Calculated properties

Ag5CuNi4 in P4/mmm by EAM (force field) => frequency of the lowest Γ-point optical mode (negative values denote imaginary frequencies) 42.21 cm-1
AgCuS in Pnma by SCAN0 => calculated band-gap energy 2.1 eV; vs experimental value: AgCuS (room-temperature orthorhombic (beta), Cmc21): band gap = 0.9 eV (optical diffuse reflectance)
BaCaGeS4 in P21/m, -1% uniaxial deformation along [100] by r2SCAN => hole effective mass (harmonic mean over directions) 0.793 m_e, strain energy per atom 0.478 meV per atom, uniaxial stress (tension positive) -0.530 GPa
O2Si in P1 by non-SCC DFTB (tight binding) => V/N 16 Å^3/atom; vs experimental value: volume = 14.74 Å³/atom (diffraction)
ordered Ga0.625Al0.375As in R3m, R3m-ordered, unlike-pair fraction 12% by PBEsol => V/N 23 Å^3/atom
Y2Zn17 in R-3m by r2SCAN => density of states within about 0.4 eV of the Fermi energy 0.222 states/eV per atom
AlAu7 in Fm-3m by mBEEF => V/N 17 Å^3/atom
MgPt4Zn3 in I4/mmm, +1.2% biaxial strain in the (100) plane by r2SCAN => unit-cell parameter c 14.17 angstrom, density 14.22 g/cm3, ⟨d_NN⟩ 2.662 angstrom, shortest bond length from Zn to its first coordination sphere 2.647 angstrom, maximum first-shell bond length around zinc 2.873 angstrom, strain perpendicular to the (100) plane -1.363 %
IrRhSr2Zn4 in Amm2 by vdW-DF-cx => density of states within about 0.2 eV of the Fermi energy 0.496 states/eV per atom
RbKNaSb in P63mc by HSE06 => calculated direct band gap 0.858 eV, modulus of rigidity (Hill average) 9.03 GPa, modulus of elasticity (Hill average) 22.33 GPa, energy relative to the P-3m1 phase 3.88 meV per atom, ν_VRH 0.236, longitudinal wave velocity of the polycrystalline aggregate 3.053 km/s
AuGaHg2Te4 in I-4 by MACE-MPA-0 (machine-learned potential) (remark: without LO-TO splitting) => highest optical phonon frequency at Γ 165 cm-1
CdGaMgTi in Pmmm by PBEsol+DMFT => largest paramagnetic-state d-shell local moment at long times 0.355 μ_B, largest instantaneous d-shell magnetic moment 1.771 μ_B, m*/m_band 1.335
C6Mo2Si3V in P3m1, uniaxial strain ∥ [1-100]: +3%, transverse dimensions constant by r2SCAN => ⟨d_NN⟩ 1.934 angstrom, shortest bond length from Si to its first coordination sphere 1.907 angstrom, maximum first-shell bond length around silicon 1.947 angstrom
C3NbTi2W in Cm, +2.4% (001) biaxial strain, out-of-plane dimension fixed by r2SCAN => ⟨d_NN⟩ 2.122 angstrom, shortest bond length from C to its first coordination sphere 2.103 angstrom, maximum first-shell bond length around carbon 2.238 angstrom
Cl3FeRb in Pm-3m by r2SCAN => V/N 24 Å^3/atom
Ga4NP3 in P3m1, +2% uniaxial strain along [1-100] by r2SCAN => strain energy per atom 2.721 meV per atom, uniaxial stress (tension positive) 2.510 GPa